Calculated properties

formula  space group  case  experiment  theory  remark  result
Mn3IrN  P-4m2  -0.8% uniaxial strain along [100]  unstrained Mn3IrN (Pm-3m): volume 11.98 Å³/atom (diffraction)  SevenNet-l3i5 (machine-learned potential)  -  volume 11.8 Å³/atom
AlSc3O6  R-3  -  -  MACE-MPA-0 (machine-learned potential)  -  lowest optical phonon at the zone centre (negative if imaginary) 151.6 cm⁻¹
C  Fd-3m  -3% uniaxial deformation along [001]  unstrained C (diamond, Fd-3m): band gap 5.5 eV (300 K)  HSE06@PBE  -  theoretical band gap 4.38 eV
Ga2PI  P3m1  -  -  PBE  doubtful  density of states within about 0.4 eV of the Fermi level 0.031 states/eV per atom
CoBi2Te4  -  sheet  -  LDA (VWN)  -  net magnetic moment 0.14 μB/atom
Ge3Si7  Imm2  P = 2 GPa  -  PBEsol0  -  theoretical smallest direct gap 1.544 eV
Pb7SSe3Te3  Cm  +4.5% [100]/[010] shear strain  -  r²SCAN  doubtful: the cells may differ in a second way, such as a distortion that only some of them made, so their differences needn't come from the stated change  mean distance to the nearest neighbour 2.988 Å; shortest distance from Se to its first shell of neighbours 2.962 Å; longest distance from Se to its first shell of neighbours 3.388 Å
NbTa4P5  P-6m2  -  -  PBE  doubtful: it includes the strain energy of another functional's geometry  formation energy -0.96 eV/atom
Ni2LaBaO6  P4/mmm  -  -  SevenNet-0 (machine-learned potential)  -  shear modulus (Hill average) 51.35 GPa; Young's modulus (Hill average) 135.7 GPa; elastic constant C11 205.7 GPa; elastic constant C12 85.88 GPa; elastic constant C13 87.22 GPa; elastic constant C33 208.1 GPa
vacancy-ordered double perovskite WCs2Cl6  -  -  volume 29.87 Å³/atom (293 K, diffraction)  PET-OMat-S (machine-learned potential)  -  volume 33.1 Å³/atom
PtSSe  -  2D slab, in-plane strain: +3%, biaxial  -  GFN1-xTB (tight binding)  -  energy relative to the unstrained cell 15.26 meV/atom; mean in-plane stress, positive in tension 2.035 N/m
MoHfSe2Te2  P2/m  -  -  r²SCAN  -  mean distance from the Mo site to its 6 nearest neighbours 2.650 Å
V2GeSn  R3m  -  -  PBE  -  density of states within about 0.2 eV of the Fermi level 0.905 states/eV per atom; mean Fermi velocity 3.025 10⁵ m/s; elastic constant C11 67.80 GPa; elastic constant C12 122.7 GPa; elastic constant C13 35.77 GPa; elastic constant C33 111.6 GPa
Sn2CO6  C2  -  -  PBE+rVV10L  doubtful  hole mass (harmonic mean over directions) 4.044 m_e
TiPtSi4  R-3m  -  -  PET-OMat-S (machine-learned potential)  -  formation energy -0.36 eV/atom
WS2  -  2D slab, in-plane strain: +2%, biaxial  -  WC  -  lowest optical phonon at the zone centre (negative if imaginary) 288.0 cm⁻¹